DFT results

formula	symmetry	system	experiment	method	remark	result
VAu4	C2/m	-	VAu4 (I4/m): ordered moment = 1 μB (for V, pulsed-field magnetization)	DFT (LDA)	-	electronic DOS in a window of about ±0.4 eV centered on the Fermi energy 0.795 states/eV per atom; maximum atom-resolved spin moment 2.082 Bohr magnetons
La2Ni17	R-3m	in the unit cell of La2Fe17	-	DFT-HSE06	-	electronic DOS in a window of about ±0.4 eV centered on the Fermi energy 0.386 states/eV per atom; spin polarization ratio near the Fermi energy -32.23 %; maximum atom-resolved spin moment 0.933 Bohr magnetons
MgAgZn2Se4	Fmm2	-	-	rVV10	-	electronic DOS in a window of about ±0.4 eV centered on the Fermi energy 0.501 states/eV per atom
Ni2GeSe4	Fd-3m	-	-	LAK	-	electronic DOS in a window of about ±0.4 eV centered on the Fermi energy 0.680 states/eV per atom
Ti3Nb3CN5	P3m1	in the unit cell of Ti3Cr3CN5	-	DFT-HSE06	-	electronic DOS in a window of about ±0.4 eV centered on the Fermi energy 0.323 states/eV per atom
Ba2LuWO6	I4/mmm	-	-	DFT-PBEsol	-	electronic DOS in a window of about ±0.4 eV centered on the Fermi energy 0.293 states/eV per atom
SrAuIn	Pnma	-	-	MS-PBEl	-	electronic DOS in a window of about ±0.4 eV centered on the Fermi energy 0.480 states/eV per atom
Cu6MoO8	Pm-3	-2.4% uniaxial strain along [110]	-	optB88-vdW	-	electronic DOS in a window of about ±0.4 eV centered on the Fermi energy 0.726 states/eV per atom
Ge3Si2C	P3m1	+2% biaxial strain parallel to (10-10)	-	DFT-HSE06	-	electronic DOS in a window of about ±0.4 eV centered on the Fermi energy 0.064 states/eV per atom
5H-BaVO3	-	-	-	OFR2	-	electronic DOS in a window of about ±0.4 eV centered on the Fermi energy 0.358 states/eV per atom
ordered Cd0.4Hg0.2Mg0.4S0.8Se0.2	Imm2	-	-	DFT-PBEsol	-	electronic DOS in a window of about ±0.4 eV centered on the Fermi energy 0.167 states/eV per atom
NiPtAuZn	P4/mmm	spin polarisation off	-	optPBE-vdW	-	electronic DOS in a window of about ±0.4 eV centered on the Fermi energy 0.990 states/eV per atom; total energy relative to the FM-initialised calculation 4.05 meV per Ni atom
CH4Bi2O	P-42_1m	at 3 gigapascals	-	r²SCAN+D3(BJ)	-	electronic DOS in a window of about ±0.4 eV centered on the Fermi energy 0.172 states/eV per atom
HfTa2Ir3Zn6	Cmm2	-	-	mTASK	-	electronic DOS in a window of about ±0.4 eV centered on the Fermi energy 0.385 states/eV per atom
Pt3Ni4Ge4	P3m1	-	-	DFT-PBEsol	-	electronic DOS in a window of about ±0.4 eV centered on the Fermi energy 0.470 states/eV per atom
YZrTiNi9	R3m	-	-	DFT-PBEsol	-	electronic DOS in a window of about ±0.4 eV centered on the Fermi energy 1.075 states/eV per atom
Ru2CoNiAl4	P4/mmm	ordered P4/mmm structure with 33% unlike-atom pairs	-	vdW-DF2	-	electronic DOS in a window of about ±0.4 eV centered on the Fermi energy 0.586 states/eV per atom; ΔE relative to the P4/mmm ordered structure (100% unlike pairs) 29.79 meV/atom
Mo6Ru7	R-3m	in the unit cell of Mo6Co7	-	DFT-PBEsol	-	electronic DOS in a window of about ±0.4 eV centered on the Fermi energy 0.867 states/eV per atom
Hf3O5	C2/c	in the unit cell of Ti3O5	-	DFT-PBEsol	doubtful: the average over energy may be far from the value at the Fermi level itself, and can even change the other way	electronic DOS in a window of about ±0.4 eV centered on the Fermi energy 0.286 states/eV per atom
Sn4PbHgSe6	C2/m	-	-	DFT-PBEsol	-	electronic DOS in a window of about ±0.4 eV centered on the Fermi energy 0.274 states/eV per atom
ZrCrAs	Pnma	-	-	HISS	-	electronic DOS in a window of about ±0.4 eV centered on the Fermi energy 0.252 states/eV per atom; maximum atom-resolved spin moment 3.701 Bohr magnetons
Au6Pt5	Immm	-	-	DFT-PBEsol	-	electronic DOS in a window of about ±0.4 eV centered on the Fermi energy 0.803 states/eV per atom
PuCo3	R-3m	+1.5% biaxial strain parallel to (0001)	-	DFT-r2SCAN	-	electronic DOS in a window of about ±0.4 eV centered on the Fermi energy 1.659 states/eV per atom; spin polarization ratio near the Fermi energy -5.64 %; maximum atom-resolved spin moment 4.434 Bohr magnetons
MgNi2O4	Cmcm	on the lattice of MgTi2O4	-	DFT-r2SCAN	-	electronic DOS in a window of about ±0.4 eV centered on the Fermi energy 0.271 states/eV per atom; spin polarization ratio near the Fermi energy 86.87 %; maximum atom-resolved spin moment 1.011 Bohr magnetons
Zr4Co5Ag3Sn4	P-43m	-	-	PBEsol+SOC	-	electronic DOS in a window of about ±0.4 eV centered on the Fermi energy 0.605 states/eV per atom; maximum atom-resolved spin moment 1.283 Bohr magnetons; largest absolute orbital contribution to an atom's magnetic moment 0.083 Bohr magnetons
Y5Rh2O12	C2/m	-	-	DFT-r2SCAN	-	electronic DOS in a window of about ±0.4 eV centered on the Fermi energy 0.212 states/eV per atom; spin polarization ratio near the Fermi energy -86.75 %; maximum atom-resolved spin moment 0.769 Bohr magnetons
ZrSeTe	Cm	-	-	vdW-DF-C09	-	electronic DOS in a window of about ±0.4 eV centered on the Fermi energy 0.217 states/eV per atom
Nb4MnRu	Pmma	-	-	AM05	-	electronic DOS in a window of about ±0.4 eV centered on the Fermi energy 0.777 states/eV per atom
La3Rh4Ge4	Immm	-	-	LAK	-	electronic DOS in a window of about ±0.4 eV centered on the Fermi energy 0.505 states/eV per atom
La2YNi9	R-3m	+2.25% shear deformation between [0001] and [1-100]	-	vdW-DF-C09	-	electronic DOS in a window of about ±0.4 eV centered on the Fermi energy 1.000 states/eV per atom
ordered Mg0.25Cd0.75S0.75Se0.25	Pmmm	-	-	WC	-	electronic DOS in a window of about ±0.4 eV centered on the Fermi energy 0.177 states/eV per atom
IrFeBi2O8	Cmmm	-	-	DFT (LDA)	-	electronic DOS in a window of about ±0.4 eV centered on the Fermi energy 0.625 states/eV per atom; spin polarization ratio near the Fermi energy -22.97 %; maximum atom-resolved spin moment 3.295 Bohr magnetons